{"compound": "monoclinic Ba2LaNbO6", "space_group": "C2/m", "system": "+1.5% uniaxial strain parallel to [010]", "method": "DFT (PBEsol)", "E_strained − E_unstrained [meV per atom]": 1.385, "uniaxial stress (tension positive) [GPa]": 2.021}
{"compound": "tetragonal UCu2Si2", "space_group": "I4/mmm", "method": "DFT (PBEsol)", "ΔEf [eV atom⁻¹]": -0.30}
{"compound": "tetragonal W5Mo", "space_group": "P4/mmm", "method": "EAM (force field)", "volume [Å³/atom]": 15.9}
{"compound": "cubic Ba2RuFeSe6", "space_group": "Fm-3m", "method": "HSE06 hybrid DFT", "remark": "doubtful: it includes the strain energy of another functional's geometry", "ΔEf [eV atom⁻¹]": -0.88}
{"compound": "Ba2ZrTiN4", "space_group": "P4mm", "method": "DFT (PBEsol)", "volume [Å³/atom]": 16.7}
{"compound": "WCo2Pt", "space_group": "I-4m2", "system": "spins alternating (100) planes", "method": "OFR2", "net magnetic moment μ [Bohr magnetons per atom]": 0.00}
{"compound": "HfGeO4", "space_group": "I-4m2", "method": "GW (G0W0 from PBE)", "calculated Eg (direct) [eV]": 5.393}
{"compound": "monoclinic Pd2GeO6", "space_group": "C2/m", "method": "MS-PBEl", "calculated bandgap energy [eV]": 1.66}
{"compound": "Mg2Ge2P3As", "space_group": "Pm", "method": "r2SCAN meta-GGA", "ΔEf [eV atom⁻¹]": -0.31}
{"compound": "tetragonal MnN", "space_group": "I4/mmm", "method": "DFT-LDA", "D(E) averaged from about 0.4 eV below to about 0.4 eV above EF [states/eV per atom]": 0.753, "highest spin moment of any atom [Bohr magnetons]": 2.637, "experimental value": "MnN (θ, tetragonally distorted rocksalt, I4/mmm): ordered moment = 3.3 μB (for Mn, 298 K, neutron powder diffraction)"}
{"compound": "orthorhombic C4H12Si", "space_group": "Pnma", "method": "r²SCAN+D3(BJ)", "volume [Å³/atom]": 9.2}
{"compound": "Y4Co2Sn5", "space_group": "C2/m", "method": "r2SCAN meta-GGA", "ΔEf [eV atom⁻¹]": -0.61}
{"compound": "trigonal Cu3Nb2S8", "space_group": "P-3m1", "method": "HSE06+D3(BJ)", "calculated bandgap energy [eV]": 0.97}
{"compound": "tetragonal CaTiPt6", "space_group": "P4/mmm", "method": "r2SCAN meta-GGA", "D(E) averaged from about 0.2 eV below to about 0.2 eV above EF [states/eV per atom]": 0.703}
{"compound": "cubic NaPb4Ta3O12", "space_group": "Im-3m", "method": "vdW-DF2", "hole eff. mass (directional harmonic avg.) [m₀]": 0.645}
{"compound": "hexagonal LaRhZn", "space_group": "P-62m", "method": "optB86b-vdW", "D(E) averaged from about 0.2 eV below to about 0.2 eV above EF [states/eV per atom]": 0.509}
{"compound": "rhombohedral NaLi5Se6", "space_group": "R32", "method": "r2SCAN meta-GGA", "calculated bandgap energy [eV]": 0.00}
{"compound": "monoclinic Pt4SiGe3", "space_group": "Pm", "system": "(100)-plane biaxial strain: -2%", "method": "DFT (PBEsol)", "calculated bandgap energy [eV]": 0.00}
{"compound": "monoclinic W2Mo2S2Te5Se", "space_group": "Cm", "system": "(001)-plane biaxial strain: +3%", "method": "HSE06+D3", "volume [Å³/atom]": 23.9}
{"compound": "orthorhombic TiZr2C2", "space_group": "Immm", "system": "(001) in-plane biaxial strain of +3%, no out-of-plane cell relaxation", "method": "HSE06 hybrid DFT", "calculated bandgap energy [eV]": 0.00}
{"compound": "tetragonal CuAl2PSe2", "space_group": "I-4m2", "method": "DFT (PBEsol)", "hole eff. mass (directional harmonic avg.) [m₀]": 0.408, "Voigt–Reuss–Hill shear modulus [GPa]": 33.04, "aggregate Young's modulus Y (VRH) [GPa]": 86.86, "c11 [GPa]": 133.0, "c12 [GPa]": 39.93}
{"compound": "cubic MnTiF6", "space_group": "Fm-3m", "system": "(111)-plane biaxial strain: -1.5%", "method": "DFT-LDA", "calculated bandgap energy [eV]": 0.81}
{"compound": "B5N4As", "space_group": "Imm2", "method": "RPA@r²SCAN", "ΔEf [eV atom⁻¹]": -0.57}
{"compound": "rhombohedral Sc2V3Rh", "space_group": "R-3m", "method": "AM05", "D(E) averaged from about 0.2 eV below to about 0.2 eV above EF [states/eV per atom]": 1.586}
{"compound": "rhombohedral TiAlCu3", "space_group": "R3m", "system": "R3m ordering, 50% unlike pairs", "method": "r2SCAN meta-GGA", "volume [Å³/atom]": 13.5}
{"compound": "triclinic C4H6N4O3S2", "space_group": "P-1", "system": "under 3 GPa", "method": "r²SCAN+D3(BJ)-ATM", "volume [Å³/atom]": 9.3, "experimental value": "C4H6N4O3S2 (P-1) at ambient pressure: volume = 10.81 Å³/atom (100 K, diffraction)"}
{"compound": "LiCrTe2", "space_group": "P-3m1", "system": "spins parallel", "method": "LDA+U", "highest spin moment of any atom [Bohr magnetons]": 3.474, "experimental value": "LiCrTe2 (P-3m1): ordered moment = 3.09 μB (for Cr, 1.8 K, neutron powder diffraction)"}
{"compound": "monoclinic La3YAu4Sn4", "space_group": "C2/m", "method": "DFT (PBEsol)", "calculated bandgap energy [eV]": 0.00}
{"compound": "cubic TiNbMn4", "space_group": "F-43m", "method": "optB88-vdW", "net magnetic moment μ [Bohr magnetons per atom]": 0.45}
{"compound": "triclinic Rh4Pt6Ni2CuAu3", "space_group": "P1", "method": "HISS", "remark": "doubtful", "net magnetic moment μ [Bohr magnetons per atom]": 0.61}
{"compound": "triclinic SrAg2GeS3Se", "space_group": "P1", "method": "r2SCAN meta-GGA", "calculated bandgap energy [eV]": 0.71}
{"compound": "monoclinic Pb3Sb2O8", "space_group": "C2/m", "method": "rev-vdW-DF2", "volume [Å³/atom]": 16.3}